Q: What does HSE06 give for Cd<sub>2</sub>SSe (I4<sub>1</sub>/amd)?
A: The volume is 21.6 Å³/atom.

Task: estimate the rMS-RPBEl result for CsRb<sub>3</sub>N<sub>6</sub>I<sub>2</sub> (P4).
Answer: volume 32.4 Å³/atom

Q: What does PBEsol give for Ti2NbZn (I4/mmm)?
A: The volume is 15.9 Å³/atom.

Q: What does optB88-vdW give for Mg<sub>3</sub>Zn<sub>2</sub>Se<sub>5</sub> (I-4m2)?
A: The volume is 25.4 Å³/atom.

Q: What does SevenNet-l3i5 (machine-learned potential) give for Mo3Ni2 (C2/m)?
A: The volume is 14.0 Å³/atom.

Task: estimate the rVV10 result for PtI2Br2 (P2/m).
Answer: volume 30.3 Å³/atom

Q: What does rVV10 give for LaH<sub>2</sub>Br (R-3m)?
A: The volume is 18.8 Å³/atom.

Task: estimate the r2SCAN result for MnIr2 (Cmmm) (+3.6% uniaxial strain along [010]).
Answer: volume 14.1 Å³/atom

Task: estimate the r2SCAN+D3(BJ) result for rhombohedral bismuth selenide (R-3m).
Answer: volume 29.0 Å³/atom
In the lab, it shows a volume of 28.38 Å³/atom (diffraction).

Q: What does HSE06 give for CaSnPb<sub>3</sub>S<sub>5</sub> (Imm2)?
A: The volume is 25.6 Å³/atom.

Q: What does PBEsol give for PbHg2MgS4 (I-4)?
A: The volume is 26.6 Å³/atom.

Q: What does MACE-MPA-0 (machine-learned potential) give for silicon (Cmmm)?
A: The volume is 15.0 Å³/atom.
In experiments on Si (Fd-3m), the volume is 20.02 Å³/atom (298 K, diffraction).